DFT results

When Ti3ScN4 (Pm-3m, No. 221) is calculated with anisotropic Eliashberg theory in r2SCAN, the superconducting temperature by anisotropic Eliashberg theory in r2SCAN is 8.9 K.
When Y3Al5O12 (Ia-3d) (temperature: 300, mass of: Y, mass: 45.0) is calculated with Boltzmann equation in PET-MAD, on a structure that the potential relaxed and DFT didn't, with Y's mass set to 45, the mean lattice thermal conductivity at 300 K by the Boltzmann equation in a learned potential, with one element's mass changed is 12.15 W/(m K), the lattice thermal conductivity in its best direction at 300 K by the Boltzmann equation in a learned potential, with one element's mass changed is 12.15 W/(m K), the lattice thermal conductivity in its worst direction at 300 K by the Boltzmann equation in a learned potential, with one element's mass changed is 12.15 W/(m K), the ratio of the best direction's lattice thermal conductivity to the worst's at 300 K by the Boltzmann equation in a learned potential, with one element's mass changed is 1.00, the mean lattice thermal conductivity with one isotope of each element at 300 K by the Boltzmann equation in a learned potential, with one element's mass changed is 12.16 W/(m K) and the mean width of the phonons, as a share of their frequency, at 300 K by the Boltzmann equation in a learned potential, with one element's mass changed is 0.99 %.
We ran r2SCAN+rVV10 on MgCd2Te3 (Imm2) (temperature: 300, grain: 20) and found that its lattice thermal conductivity in its best direction at 300 K by the Boltzmann equation in r2SCAN is 4.61 W/(m K), its mean lattice thermal conductivity with one isotope of each element at 300 K by the Boltzmann equation in r2SCAN is 4.31 W/(m K), its share of the heat-carrying phonons' scattering that is by four-phonon collisions at 300 K by the Boltzmann equation in r2SCAN is 26.2 %, its free path beyond which half of the heat is carried at 300 K by the Boltzmann equation in r2SCAN is 163.8 nm, its lattice thermal conductivity along a at 300 K by the Boltzmann equation in r2SCAN is 4.61 W/(m K) and its lattice thermal conductivity along b at 300 K by the Boltzmann equation in r2SCAN is 3.98 W/(m K).
When TiAs (titanium arsenide) (P63/mmc, No. 194) is calculated with DFT-r2SCAN, the shear modulus is 79 GPa and the Young's modulus is 197 GPa.
Measurements on CrLuO4 (I41/amd) find a volume of 12.71 Å³/atom (diffraction). When CrLuO4 (I41/amd, No. 141) is calculated with r2SCAN+U, the volume is 12.6 Å³/atom.
When BaSi7P10 (P1, No. 1) is calculated with DD-RSH-CAM with spin-orbit coupling, the calculated excess of the least direct gap over the band gap by DD-RSH-CAM is 0.10 eV.
When W8Sn5O22 (P63/m, No. 176) is calculated with DFT-HSE06, the volume is 13.9 Å³/atom.
When RhYO3 (Pnma, No. 62) is calculated with r2SCAN, without spin-orbit coupling, over all directions, the mean electron effective mass is 2.90 m_e.
When Mn2NiLi5O8 (C2/m, No. 12) is calculated with r2SCAN+U, the bulk modulus is 129 GPa.
When Y2BC2 (I4/mmm) is calculated with DFT-r2SCAN, the resistivity at 300 K of a square wire 8 nm wide in r2SCAN, with any correction for spin-orbit coupling is 22.4 μΩ cm, the Drude lifetime of the electrons at 300 K in r2SCAN, with any correction for spin-orbit coupling is 10.1 fs, the phonon-limited resistivity at 77 K by Ziman's formula in r2SCAN, with any correction for spin-orbit coupling is 2.70 μΩ cm, the plasma energy in r2SCAN, with any correction for spin-orbit coupling is 4.06 eV, the rise of the phonon-limited resistivity with temperature at 300 K in r2SCAN, with any correction for spin-orbit coupling is 0.445 % per K and the ratio of the highest to the lowest resistivity by direction is 3.54.
We ran r2SCAN+U on FeLi4SbO6 (C2, No. 5) and found that its net magnetic moment is 0.00 μB/atom.
When Be2TeS (I-42d, No. 122) is calculated with r2SCAN+rVV10, the lattice thermal conductivity in its best direction at 300 K by the Boltzmann equation in r2SCAN is 35.41 W/(m K).
In experiments on NiSi (Pnma), the work function is 4.84 eV (approximate value). When the (110) facet of B2 nickel monosilicide (spin polarization neglected) is calculated with DFT-r2SCAN, the work function is 4.74 eV.
We ran DFT-r2SCAN on the (111) surface of PbSi3 (P-4m2) and found that its surface energy is 0.77 J/m2.
When CaRuSi2 (P21/m) is calculated with DFT-r2SCAN, the density is 4.54 g/cm³, the energy above competing phases is -21 meV/atom, the cohesive energy is 5.12 eV/atom and the states at Fermi level is 0.37 per eV per atom.
We ran DFT-HSE06 on InCuGeSe4 (I-4, No. 82) and found that its calculated least direct gap is 1.74 eV.
We ran r2SCAN+rVV10 on AlBa3As3 (Cmce, No. 64) and found that its net magnetic moment is 0.00 μB/atom.
We ran DFT-r2SCAN on the (101) facet of SnSi3 (P-4m2, No. 115) (remark: may be polar) and found that its surface energy is 1.12 J/m2.
When SnGa2MgN4 (I-42m, No. 121) is calculated with DD-RSH-CAM with spin-orbit coupling, the calculated excess of the least direct gap over the band gap by DD-RSH-CAM is 0.00 eV.
In experiments on SmAlO3 (Pnma), the shear modulus is 123 GPa (perovskite, isotropic aggregate value). We ran DFT-r2SCAN on samarium aluminate perovskite and found that its shear modulus is 125 GPa and its Young's modulus is 309 GPa.
When Cu4Sc3Si4 (Immm, No. 71) is calculated with DFT-r2SCAN, the ratio of the second-greatest to the greatest of the three principal plasma energies is 0.82, the share of sunlight that a flat surface absorbs is 49 %, the transmittance of daylight through a film 10 nm thick is 21 %, the plasmonic quality −ε1/ε2 at 633 nm is 0.00, the reflectance at 633 nm is 50 % and the contrast of the reflectance between polarisations at 633 nm is 4 points.
When Sn2ZnHgAs4 (I-4, No. 82) is calculated with Boltzmann equation in r2SCAN+rVV10 (remark: without scattering by electrons), the ratio of the best direction's lattice thermal conductivity to the worst's at 300 K by the Boltzmann equation in r2SCAN is 1.10, the lattice thermal conductivity in its worst direction at 300 K by the Boltzmann equation in r2SCAN is 3.65 W/(m K) and the mean lattice thermal conductivity at 300 K by the Boltzmann equation in r2SCAN is 3.89 W/(m K).
In the lab, RuB2 (Pmmn) shows a volume of 8.97 Å³/atom (diffraction). We ran r2SCAN+rVV10 on RuB2 (ruthenium diboride) (Pnma, No. 62) and found that its volume is 8.7 Å³/atom.
When Mn3Al2Ge3O12 (Ia-3d) is calculated with r2SCAN+U (remark: the magnetic order is undecided), the net magnetic moment is 0.00 μB/atom.